{"compound": "ZrNbTi2Si4", "space_group": "Cmmm", "method": "DFT (PBEsol)", "ΔHf [eV/atom]": -0.56}
{"compound": "Pt3CdO6", "space_group": "Cmmm", "method": "rSCAN", "effective mass of electrons [m_e]": 2.60}
{"compound": "Si3C", "space_group": "R3m", "system": "under 5 GPa", "method": "DFT (PBE)", "electronic DOS in a window of about ±0.2 eV centered on the Fermi energy [states/eV per atom]": 0.226, "⟨vF⟩ [10⁵ m/s]": 8.306}
{"compound": "α-moly disilicide", "method": "PET-MAD-S 1.6 (machine-learned potential)", "lowest optical phonon frequency at Γ (imaginary shown as negative) [1/cm]": 271.8}
{"compound": "AuInCr4S8", "space_group": "F-43m", "method": "DFT-LDA", "electronic DOS in a window of about ±0.4 eV centered on the Fermi energy [states/eV per atom]": 0.208, "spin polarisation in the vicinity of the Fermi level [%]": 22.90, "max. atomic spin moment ms [μB]": 2.835}
{"compound": "MgZn2O3", "space_group": "Cmc2_1", "system": "(001) plane strained biaxially by +1.5%", "method": "DFT (PBEsol)", "V/N [Å3/atom]": 12.0}
{"compound": "2H-tungsten(IV) selenide", "system": "uniaxially strained by -0.8% along [1-100]", "method": "vdW-DF-cx", "elastic strain energy [meV atom⁻¹]": 0.746, "uniaxial tensile stress (negative in compression) [GPa]": -1.472}
{"compound": "Cs6OBr4", "space_group": "R-3c", "method": "DFT (PBE)", "V/N [Å3/atom]": 45.6}
{"compound": "PAsO4", "space_group": "Pnma", "system": "(100) plane strained biaxially by -2%", "method": "HSE06@PBE", "calculated electronic band gap [eV]": 6.53}
{"compound": "EuGaAl3", "space_group": "I-4m2", "system": "(001) plane strained biaxially by +2%", "method": "DFT (PBEsol)", "magnetic moment per atom [μB per atom]": 1.37}
{"compound": "aluminum orthophosphate (AlPO4)", "space_group": "P2_1", "system": "under biaxial strain of +3% in the (010) plane, other dimensions fixed", "method": "HSE06@PBE", "calculated electronic band gap [eV]": 7.15, "lab value": "unstrained AlPO4 (phase not stated): optical gap 8.1 eV"}
{"compound": "Ca2SnPCl3", "space_group": "P4/mmm", "method": "PET-MAD-S 1.6 (machine-learned potential)", "remark": "without LO-TO splitting", "highest-frequency Γ mode without LO–TO splitting [1/cm]": 262}
{"compound": "Ni2SnBi", "space_group": "P-6m2", "method": "revPBE", "electronic DOS in a window of about ±0.2 eV centered on the Fermi energy [states/eV per atom]": 0.539}
{"compound": "AgScF4", "space_group": "R-3m", "method": "SevenNet-l3i5 (machine-learned potential)", "ΔHf [eV/atom]": -2.94}
{"compound": "BN", "system": "sheet", "method": "HSE06 hybrid DFT", "calculated electronic band gap [eV]": 5.61}
{"compound": "InGaPAs", "space_group": "P3m1", "system": "ε = -3% along [0001], all other strain components zero", "method": "HSE06@PBE", "calculated minimum direct band gap [eV]": 0.872}
{"compound": "CoAuAl", "space_group": "P3m1", "method": "DFT (PBEsol)", "V/N [Å3/atom]": 14.1}
{"compound": "FeCoB2", "space_group": "P2_1/m", "system": "uniaxially strained by +0.75% along [010]", "method": "DFT (PBE)", "V/N [Å3/atom]": 7.9}
{"compound": "NaZnAs", "space_group": "P4/nmm", "method": "HSE06@PBE", "calculated electronic band gap [eV]": 1.27}
{"compound": "Pb5C4Ge", "space_group": "Imm2", "method": "PBEsol+D3(BJ)", "electronic DOS in a window of about ±0.2 eV centered on the Fermi energy [states/eV per atom]": 0.108}
{"compound": "half-Heusler hafnium nickel stannide", "space_group": "F-43m", "method": "r2SCAN meta-GGA", "V/N [Å3/atom]": 18.6, "lab value": "volume 18.76 Å³/atom (diffraction)"}
{"compound": "AuBSe2", "space_group": "P3m1", "system": "(0001) plane strained biaxially by -3%", "method": "WC", "electronic DOS in a window of about ±0.2 eV centered on the Fermi energy [states/eV per atom]": 0.218}
{"compound": "alpha-stannous oxide", "space_group": "P4/nmm", "system": "(001) plane strained biaxially by -1.6%", "method": "PBE+D3(BJ)", "cell parameter a [angstrom]": 3.776, "cell length c [angstrom]": 4.793, "mass density [g/cm^3]": 6.546, "average nearest-neighbor distance ⟨dNN⟩ [angstrom]": 2.228, "minimum first-shell coordination distance d_min of Sn [angstrom]": 2.228, "maximum first-shell bond length around tin [angstrom]": 2.228, "lab value": "unstrained SnO (litharge type (B10), P4/nmm): a = 3.796 Å; unstrained SnO (tetragonal, P4/nmm): density 6.446 g/cm³ (273 K)"}
{"compound": "Cu2InAlO4", "space_group": "P-3m1", "system": "-0.5% uniaxial strain along [0001]", "method": "HSE06 hybrid DFT", "calculated electronic band gap [eV]": 2.00}